Calculated properties

Task: estimate the r2SCAN+rVV10 result for a RuCoNiGe6(110) slab (space group Imm2) (6.6 Å film).
Answer: calculated band-gap energy 0.00 eV

Task: estimate the DFT (r2SCAN) result for CaBi2 (space group Cmcm).
Answer: calculated band-gap energy 0.00 eV
Experimentally, CaBi2 (Cmcm) has a band gap of 0 eV (a metal, no gap).

Q: What does DFT (PBE) give for a scandium orthoaluminate(11-20) slab (space group R3c) (5.1 Å film)?
A: The calculated band-gap energy is 3.66 eV.

Q: What does DFT (PBE) give for BiSb3Se2Te4 (space group Cm)?
A: The calculated band-gap energy is 0.27 eV.

Task: estimate the DFT (PBE) result for a (11-20) film of GaAlSbBi (about 9 Å thick (on the ordered crystal's own axes)).
Answer: calculated band-gap energy 0.57 eV

Task: estimate the DFT (LDA) result for zinc silicon nitride (space group R-3m).
Answer: calculated band-gap energy 2.15 eV

Q: What does DFT (LDA) give for Li2TaNbO6 (space group R3)?
A: The calculated band-gap energy is 3.41 eV.

Task: estimate the DFT (PBEsol) result for the (110) surface of CdZnO2 (space group P4/mmm) (4.5 Å film).
Answer: calculated band-gap energy 0.00 eV

Q: What does HSE06@PBE give for Cd3In2GeO8 (space group Cm)?
A: The calculated band-gap energy is 1.79 eV.

Q: What does DFT (PBE) give for MoW2O9 (space group Cmmm)?
A: The calculated band-gap energy is 0.29 eV.

Task: estimate the HSE06@PBE result for a free-standing 2D crystal of ordered GeSb2Se0.5Te3.5 (space group Cm) (1 layer).
Answer: calculated band-gap energy 0.57 eV

Task: estimate the GLLB-SC result for the (010) surface of TiSiO4 (space group Cmmm) (6.3 Å film).
Answer: calculated band-gap energy 3.42 eV

Task: estimate the hybrid DFT (HSE06) result for a free-standing 2D crystal of Al3BN4.
Answer: calculated band-gap energy 4.03 eV

Task: estimate the DFT (PBE) result for tetragonal calcium titanium trioxide (space group I4/mcm).
Answer: calculated band-gap energy 2.44 eV
Experimentally, CaTiO3 (orthorhombic perovskite, Pnma) has a band gap of 3.5 eV.

Q: What does DFT (r2SCAN) give for an ordered In0.5Al0.5P(100) slab (space group Pmn2_1) (6.0 Å film)?
A: The calculated band-gap energy is 1.47 eV.
Measurements on In0.5Al0.5P (zincblende random alloy, F-43m) find a smallest direct gap of 2.6 eV (film, low-temperature optical absorption).

Task: estimate the PW91 result for a hafnium(III) nitride(10-10) slab (space group P6_3/mmc) (8.1 Å film).
Answer: calculated band-gap energy 0.00 eV
Measurements on bulk HfN (Fm-3m) find a band gap of 0 eV (a metal, no gap).

Task: estimate the DFT (PBEsol) result for a bismuth orthophosphate(001) slab (space group Cmcm) (3.6 Å film).
Answer: calculated band-gap energy 3.08 eV
Measurements on bulk BiPO4 (phase not stated) find a band gap of 3.85 eV.

Q: What does DFT (PBE) give for a Ni3P2Cl2(010) slab (space group C2/m) (6.3 Å film)?
A: The calculated band-gap energy is 0.00 eV.

Task: estimate the hybrid DFT (HSE06) result for ordered AlP0.5As0.5 (space group P3m1).
Answer: calculated band-gap energy 2.42 eV

Task: estimate the HSE06@PBE result for an ordered Mg0.75Zn0.25O(100) slab (space group I4/mmm) (6.4 Å film).
Answer: calculated band-gap energy 3.93 eV

Task: estimate the DFT (PBE) result for the (10-10) surface of V3CN2 (space group P-3m1) (10.1 Å film).
Answer: calculated band-gap energy 0.00 eV

Q: What does DFT (LDA) give for a sheet of GeTiO3 (space group R-3) (2 layers)?
A: The calculated band-gap energy is 1.40 eV.

Task: estimate the HSE06@PBE result for Mg4I5Br3 (space group Cm).
Answer: calculated band-gap energy 4.63 eV

Q: What does HSE06@PBE give for SnPt2S2Se4 (space group C2)?
A: The calculated band-gap energy is 1.26 eV.

Task: estimate the DFT (PBEsol) result for FeCoTe2 (space group Imm2).
Answer: calculated band-gap energy 0.00 eV

Task: estimate the DFT (r2SCAN) result for TaVN2 (space group P3m1).
Answer: calculated band-gap energy 0.00 eV

Q: What does DFT (PBE) give for SnSi7Ge3C5 (space group Cm)?
A: The calculated band-gap energy is 0.00 eV.

Q: What does DFT (r2SCAN) give for the (010) surface of Nb4CN (space group P21/m) (9.3 Å film)?
A: The calculated band-gap energy is 0.00 eV.

Task: estimate the PBE0@PBE result for a CaPbTe2(11-20) slab (space group R-3m) (6.8 Å film).
Answer: calculated band-gap energy 1.61 eV

Task: estimate the mBJ result for ordered Sc0.6Al0.4N (space group I4/mmm).
Answer: calculated band-gap energy 1.27 eV

Q: What does LDA (VWN) give for Au3Mg2 (space group P-3m1)?
A: The calculated band-gap energy is 0.00 eV.

Q: What does DFT (r2SCAN) give for an ilmenite-type zinc metagermanate(11-20) slab (space group R-3) (5.0 Å film)?
A: The calculated band-gap energy is 2.65 eV.